NiO in R-3m, -1.5% uniaxial strain along [11-20]; MS0; computed E_gap: 2.6 eV; vs lab value: unstrained NiO (R-3m): band gap 3.5 eV (4 K, optical reflectivity)
AuCuIn2O4 in P-6m2, at 4 GPa; HISS; computed E_gap: 2.1 eV
SnMnCa in P4/nmm; DFT-PBEsol (remark: doubtful: the gap is so narrow that the bands may be crossed or inverted); computed E_gap: 0.0 eV
Zn6ZrHfY4 in C2/m; optB86b-vdW; computed E_gap: 0.0 eV
AgYSSe in Cmm2; GW (G₀W₀@PBEsol); computed E_gap: 1.7 eV
BaSO3 in P2_1/m, on the lattice of BaSeO3; HISS; computed E_gap: 6.6 eV
Au2MgSrSi2 in P-3m1; HSEsol; computed E_gap: 0.0 eV
Ca4Pt in P2/m; AM05+U; computed E_gap: 0.0 eV
Mg4SSe3 in Pm-3m, +1.6% uniaxial strain along [110], other dimensions held; DSH; computed E_gap: 3.0 eV
Pd3Sr2 in Immm; HISS; computed E_gap: 0.0 eV
NbV2Si2 in P4/mbm; DFT (LDA); computed E_gap: 0.0 eV
TlCaO6Cl in P312; DFT-PBEsol; computed E_gap: 0.9 eV
K2BiF6 in P-3m1; AM05; computed E_gap: 0.0 eV
CdPb3Te4 in Pmmm, +2% biaxial strain in the (001) plane; DFT-HSE06 (remark: doubtful: the gap is so narrow that the bands may be crossed or inverted); computed E_gap: 0.1 eV
CdNa2Cs2P2 in R-3m; DFT-HSE06; computed E_gap: 1.5 eV
Al4N3P in Pm; HISS; computed E_gap: 2.1 eV
InGa2As2Sb in Cm; TPSS; computed E_gap: 0.0 eV
Pb5S2Se3 in I4/mmm; AM05; computed E_gap: 0.2 eV
NiScF6 in P-1, on the lattice of ScPtF6; DFT-HSE06; computed E_gap: 3.1 eV
AgCl in P6_3/mmc; DFT-PBEsol; computed E_gap: 0.7 eV; vs lab value: AgCl (Fm-3m): band gap 3.25 eV (4.2 K, optical absorption)
SnSiO4 in P63; DFT-HSE06; computed E_gap: 5.1 eV
D022 VAl3 in I4/mmm, -0.5% biaxial strain in the (110) plane; DFT-HSE06; computed E_gap: 0.0 eV
Cs2NaTlF6 in Fm-3m; DFT-PBEsol; computed E_gap: 3.7 eV
Zn2RhY3 in P4/mmm; BEEF-vdW; computed E_gap: 0.0 eV